GGA-PBEsol run on Lu₆Al₂CO (P4/mmm), 2/2 SL finished: density of states within about 0.4 eV of the Fermi level = 0.430 states/eV per atom
MACE-MPA-0 (machine-learned potential) run on CeCoGeH (P4/nmm) finished: energy of formation = -0.66 eV/atom
SevenNet-l3i5 (machine-learned potential) run on Hf2ZrTiN2 (P2/m), 2 + 2 superlattice finished: bulk modulus = 186 GPa
GGA-PBEsol run on GeZrO₃ (R3m) (remark: doubtful) finished: hole mass (harmonic mean over directions) = 1.419 m_e
GGA-PBEsol run on MgLaCu₂ (P6₃/mmc) finished: energy of formation = -0.13 eV/atom
WC run on Rb₂Pb₂AsBi (P3m1) finished: energy of formation = -0.25 eV/atom
r2SCAN+D3(BJ) run on Ni3GaTe2, sheet, two layers, turned 180°, Te over Ni finished: lattice constant a = 3.930 Å, mean distance to the nearest neighbour = 2.444 Å, height between the outermost atoms = 13.31 Å, spacing of the two layers' centres = 8.304 Å
r²SCAN run on CdZn5Se3S3 (R3), 2 + 2 superlattice finished: hole mass (harmonic mean over directions) = 0.396 m_e
HSE run on Cu₃FeSe₂S₂ (P-42m), 2/2 SL finished: density of states within about 0.4 eV of the Fermi level = 0.355 states/eV per atom, spin polarisation near the Fermi level = 83.91 %, largest spin moment on one atom = 3.514 μB
HISS+SOC run on lutetium oxybromide (LuOBr), isolated sheet, bilayer, 0° twist, Br atop O finished: ionization energy = 8.24 eV
r²SCAN run on silver indium telluride (AgInTe₂) (Pmn2₁) finished: energy of formation = -0.32 eV/atom; vs expt.: AgInTe2 (I-42d): formation enthalpy = -115 kJ/mol (at 298 K, by electromotive force measurements)
HSE12s run on AlB2-type yttrium diboride finished: calculated band gap = 0.00 eV; vs expt.: band gap = 0 eV (metallic, no gap)
r²SCAN run on Rh₄Cu (I4/mmm) finished: density of states within about 0.4 eV of the Fermi level = 1.268 states/eV per atom
r2SCAN+rVV10 run on Ti₂Ta₂NbWCo₂ (P-4m2), 1/1 SL finished: volume = 15.0 Å³/atom
r²SCAN run on Mg₂SiAl₂ (P2/m) finished: volume = 17.8 Å³/atom
HSE run on RbK₂Cu₃P₂ (R-3m) finished: lattice constant a = 5.803 Å, lattice constant c = 20.12 Å, density = 3.533 g/cm³, mean distance to the nearest neighbour = 2.704 Å, mean distance from K to its 14 nearest neighbours = 3.488 Å
PET-OMat-S (machine-learned potential) run on wurtzite magnesium selenide (P6₃mc) finished: volume = 27.0 Å³/atom
r²SCAN run on Pb₂Cd₂S₃Se (R3m) finished: energy of formation = -0.67 eV/atom
rev-vdW-DF2 run on SnSeS (P3m1), 4/4 SL finished: calculated band gap = 0.34 eV; vs expt.: SnSeS (alloy, P-3m1): band gap = 1.59 eV (nanostructure, diffuse reflectance)
GGA-PBEsol run on Sr₄SbBiO (I4mm) finished: volume = 30.5 Å³/atom
r²SCAN run on ZrTiSi₂O₈ (Pmma), 2/2 SL finished: hole mass (harmonic mean over directions) = 2.140 m_e
GGA-PBEsol run on Hf2ZrTiSi4 (Pm) finished: energy of formation = -0.90 eV/atom
SevenNet-0 (machine-learned potential) run on NiPtGe4 (P2/m), 1 + 1 superlattice finished: shear modulus (Hill average) = 22.09 GPa, Young's modulus (Hill average) = 62.11 GPa, highest zone-centre vibration of the computed cell = 245.9 cm⁻¹, Poisson's ratio (Hill average) = 0.405, longitudinal speed of sound in a polycrystal = 3.975 km/s, transverse speed of sound in a polycrystal = 1.585 km/s
vdW-DF-cx run on Pt₂CoNi₂Al₃ (R3m) finished: density of states within about 0.4 eV of the Fermi level = 0.873 states/eV per atom, spin polarisation near the Fermi level = -41.68 %, largest spin moment on one atom = 1.271 μB